Formula	Symmetry	System	Method	Remark	Result	experiment
TiAl4	#166	-	HSE06 hybrid DFT	-	average DOS within approximately ±0.2 eV of the Fermi level 0.368 states/eV per atom	-
Y6AlSn	P4/mmm	on the lattice of Sc6AlSn	HSE06 hybrid DFT	-	average DOS within approximately ±0.2 eV of the Fermi level 0.851 states/eV per atom	-
cubic perovskite BaMoO3	Pm-3m	-1% uniaxial strain along [111]	DFT-LDA	-	average DOS within approximately ±0.2 eV of the Fermi level 0.378 states/eV per atom	-
HfIrCu	#63	(010) in-plane biaxial strain of +0.8%	HSE06 hybrid DFT	-	average DOS within approximately ±0.2 eV of the Fermi level 0.467 states/eV per atom; E_strained − E_unstrained 1.774 meV atom⁻¹; half-trace of the in-plane stress tensor (compression negative) 2.063 GPa	-
HfTe2	R-3m	-	rVV10	-	average DOS within approximately ±0.2 eV of the Fermi level 0.255 states/eV per atom	-
La2NiP2	#139	(100) in-plane biaxial strain of +1.5%	MS2	-	average DOS within approximately ±0.2 eV of the Fermi level 0.267 states/eV per atom	-
IrRh2Pt	I-4m2	-	DFT-LDA	-	average DOS within approximately ±0.2 eV of the Fermi level 1.335 states/eV per atom; Fermi velocity averaged over the Fermi surface 4.127 10⁵ m/s	-
Ba2Au2Sn	#71	+3% biaxial strain parallel to (100), zero out-of-plane strain	mBEEF	-	average DOS within approximately ±0.2 eV of the Fermi level 0.308 states/eV per atom	-
LaAuAs	#109	-	DFT (PBEsol)	-	average DOS within approximately ±0.2 eV of the Fermi level 0.574 states/eV per atom	-
PdNi2Ge4	#166	-	r2SCAN+rVV10	-	average DOS within approximately ±0.2 eV of the Fermi level 0.311 states/eV per atom	-
SrPdCu4	#216	-	DFT-LDA	-	average DOS within approximately ±0.2 eV of the Fermi level 0.232 states/eV per atom	-
Mn3Ge	#194	-	vdW-DF2	-	average DOS within approximately ±0.2 eV of the Fermi level 1.120 states/eV per atom; spin polarization ratio near the Fermi energy 27.40 %; largest single-site spin moment (m_max) 1.602 Bohr magnetons	ordered moment = 2.5 μB (for Mn, roughly, at 100 K, by neutron diffraction, on a powder)
Mg3Pt2AuGa3	#189	-	r2SCAN+SOC	doubtful	average DOS within approximately ±0.2 eV of the Fermi level 0.329 states/eV per atom	-
BaSi2	#191	-3% biaxial strain parallel to (11-20), zero out-of-plane strain	M06-SX	-	average DOS within approximately ±0.2 eV of the Fermi level 0.412 states/eV per atom; Fermi velocity averaged over the Fermi surface 8.187 10⁵ m/s; half-trace of the in-plane stress tensor (compression negative) -4.651 GPa	-
LiAg	#166	-	DFT (PBEsol)	-	average DOS within approximately ±0.2 eV of the Fermi level 0.328 states/eV per atom; Fermi velocity averaged over the Fermi surface 10.06 10⁵ m/s; direction-averaged ωp 7.775 eV; ab-plane unscreened plasma frequency 8.274 eV; unscreened plasma frequency along c 6.667 eV; ρ0λ averaged over transport directions 8.840 10⁻¹⁶ Ω m²	-
Al5SbAs4	Immm	-	DFT (PBEsol)	-	average DOS within approximately ±0.2 eV of the Fermi level 0.376 states/eV per atom	-